First-principles data

Formula; Space group; Case; Method; Remark; Result; observed
GaAlAs2; P3m1; -0.75% biaxial strain in the (0001) plane; PBEsol; -; average electron effective mass 0.07 m_e; -
AlN; Fm-3m; -4.5% biaxial strain in the (110) plane; MEAM (force field); -; atomic volume 7.9 Å3/atom; unstrained AlN (P63mc): volume 10.43 Å³/atom (diffraction)
Co2NiGe2Si; No. 156; -; PBEsol; -; D(E) averaged from about 0.2 eV below to about 0.2 eV above E_F 0.554 states/eV per atom; -
half-Heusler ScNiBi; F-43m; -0.8% biaxial strain in the (001) plane; PBE; without LO-TO splitting; maximum zone-center phonon frequency (no LO-TO splitting) 220 1/cm; -
GaBP2; No. 115; at the lattice parameters of AlBP2; PBEsol; without LO-TO splitting; maximum zone-center phonon frequency (no LO-TO splitting) 665 1/cm; -
GaTe; -; sheet; r²SCAN; -; E_vac − E_CBM 3.70 eV; -
orthorhombic ZnSiN2; No. 33; under biaxial strain of +2% in the (010) plane; PET-MAD-S 1.6 (machine-learned potential); -; "strain energy per atom 10.41 meV atom⁻¹; average in-plane stress (tensile positive) 7.928 GPa"; -
titanium molybdenum silicide (TiMo2Si6); No. 21; -; LDA; -; D(E) averaged from about 0.2 eV below to about 0.2 eV above E_F 0.385 states/eV per atom; -